First-principles data

Within SevenNet-l3i5 (machine-learned potential), Co4Ir2MoTi [No. 65] is found to have a volume of 12.7 Å³ per atom.
Within r2SCAN+D3(BJ), CH3SiNO [No. 62] is found to have a formation energy of -0.36 eV per atom.
Within DFT-PBEsol, FeB-type manganese monoboride [No. 62] is found to have a volume of 8.1 Å³ per atom. In the lab, it shows a volume of 8.58 Å³/atom (diffraction).
C4H10Se [No. 4] was studied in rVV10 (remark: without LO-TO splitting), where its highest zone-center phonon frequency equals 3026 cm⁻¹.
Within DFT-PBEsol, ReKF6 [No. 225] is found to have a formation energy of -2.35 eV per atom.
Within OFR2, RuMo3V4 [No. 123] is found to have a density of states within about 0.2 eV of the Fermi level of 0.607 states/eV per atom.
Within PBEsol+D3(BJ), C15H15N3O2 [P-1] is found to have a hole mass (harmonic mean over directions) of 3.047 m_e.
Within OFR2, Ti2PtCuAl2 [P-6m2] is found to have a calculated band gap of 0.00 eV.
Within TASK, Mg4Na2KCsP4 [No. 107] (remark: doubtful) is found to have a hole mass (harmonic mean over directions) of 0.864 m_e.
Within DFT-r2SCAN, Pu4YCo3 [I4/mcm] (remark: doubtful) is found to have a net magnetic moment of 2.63 μB per atom.
Pt3Sc2Mg2 [No. 166] was studied in WC, where its calculated band gap equals 0.00 eV.
Within DFT-r2SCAN, TiNi2Si6 [Immm] (+2% biaxial strain in the (010) plane) is found to have a longest distance from Si to its first shell of neighbours of 2.778 Å and a strain normal to the (010) plane of -1.951 %.
CdPbS2 [No. 123] was studied in r2SCAN+SOC, where its volume equals 23.4 Å³ per atom.
Ni2Au7 [No. 162] (uniaxial strain ε = -1% along [1-100]) was studied in SevenNet-l3i5 (machine-learned potential), where its energy relative to the unstrained cell equals 0.417 meV/atom and its uniaxial stress, positive in tension equals -0.847 GPa.
RhAlH6 [No. 166] was studied in DFT-PBEsol, where its volume equals 6.6 Å³ per atom.
ordered MoS1.75Te0.25 [No. 156] was studied in GFN1-xTB (tight binding) (remark: doubtful: it relaxed to a cell whose proportions differ from the given one's by over 8%), where its calculated band gap equals 0.33 eV.